Simulation summary

When Mg₂Ge₃ (C2/m) is calculated with r²SCAN, the crystallographic density Dx is 4.614 g/cm3, the average nearest-neighbour interatomic distance is 2.863 angstrom, the a-axis lattice constant is 4.848 angstrom, the cell length b is 4.845 angstrom, the length of lattice vector c is 8.504 angstrom and the lattice parameter β (conventional cell) is 106.3 °.
When TiFePb (Cmcm) is calculated with EAM (force field), the volume is 19.4 Å3/atom.
When Co₂Cu₃Ni₃ (Pm) is calculated with HSE06 (remark: doubtful: the cell isn't fully relaxed), the magnetic moment is 0.87 μB per atom.
When HfCr₄Zn₃ (P4/mmm) is calculated with PET-OMat-S (machine-learned potential) (remark: not the ground state), the lowest zone-center optical phonon frequency (negative if imaginary) is 76.19 cm-1.
We ran PET-OMat-S (machine-learned potential) on TaCu (Pm-3m) (remark: without LO-TO splitting) and found that its maximum zone-center phonon frequency (no LO-TO splitting) is 155 cm-1.
We ran r²SCAN on Rb₂TeCl₄Br₂ (I4/mmm) (-1.6% uniaxial strain along [110]) and found that its computed energy band gap is 2.39 eV.
When AuRhO2 (P63/mmc) is calculated with N12, the Debye temperature from elastic wave velocities is 320.1 K.
When CrAg3 (I4/mmm) is calculated with SevenNet-l3i5 (machine-learned potential), the ΔHf is 0.24 eV atom⁻¹.
We ran r²SCAN on Lu₃AlO (Pm3̄m) and found that its K0 is 97 GPa.
We ran MACE-MPA-0 (machine-learned potential) on Sr₂HfNiO₆ (P4/mmm) (P4/mmm order with 33% unlike pairs) and found that its relative energy vs. Fm3̄m ordering is -1.268 meV per atom.
We ran r²SCAN on Ca4Zr3TiO12 (P4/mmm) (at 2 GPa) and found that its volume is 13.2 Å3/atom.
We ran HSE06 on VGaF3 (Pm-3m) (+2% biaxial strain in the (001) plane) and found that its maximum atom-resolved spin moment is 2.414 μ_B, its elastic strain energy is 5.747 meV per atom and its half-trace of the in-plane stress tensor (compression negative) is 3.083 GPa.
We ran DD-RSH-CAM on Mg₂HgZnS₄ (Cm) (+3% biaxial strain in the (010) plane, other dimensions held) and found that its absorption edge at α = 10 μm⁻¹ is 3.419 eV, its reflectivity at 589 nm is 15.32 %, its optical constant n at 589 nm is 2.286, its k (589 nm) is 0.000, its optical constant n at 193 nm is 2.645 and its k (193 nm) is 0.621.
We ran r²SCAN on Rb₄IrO₄ (C2/m) and found that its maximum atom-resolved spin moment is 1.675 μ_B.
When Sr₂Zr₃O₈ (C2/m) (at 8 GPa) is calculated with LDA, the electron effective mass m* is 1.18 m₀.
We ran rVV10 on C₆H₄S₄ (P2₁/c) (at 1.5 GPa) (remark: without LO-TO splitting) and found that its maximum zone-center phonon frequency (no LO-TO splitting) is 3151 cm-1.
When VCu₃ (Pmmn) is calculated with r²SCAN, the polycrystalline shear wave velocity is 2.866 km/s and the Debye temperature from elastic wave velocities is 419.1 K.
When PdCuSn₄ (P4/mmm) (on the lattice of PdAgSn4) is calculated with r²SCAN, the K0 is 55 GPa.
We ran GGA-PBEsol on TaNbWMo (P-43m) and found that its volume is 16.4 Å3/atom.
When Rb₂Se₅ (C2/m) is calculated with WC (remark: without LO-TO splitting), the maximum zone-center phonon frequency (no LO-TO splitting) is 233 cm-1.
We ran HSE06+D3 on C₆H₄BClF₃NO₂ (C2/c) and found that its volume is 12.1 Å3/atom. When it is measured, the volume is 12.17 Å³/atom (120 K, diffraction).
We ran vdW-DF-C09 on Bi₂SiN₂O₂ (P3̄m1) and found that its electron effective mass m* is 0.56 m₀.
We ran rev-vdW-DF2 on Ta2Rh2GaAl (P-6m2) and found that its ΔHf is -0.54 eV atom⁻¹.
When pyrite PtN₂ (-1.6% biaxial strain in the (001) plane) is calculated with WC (remark: doubtful), the directional harmonic mean hole mass ⟨1/mh*⟩⁻¹ is 0.272 m₀.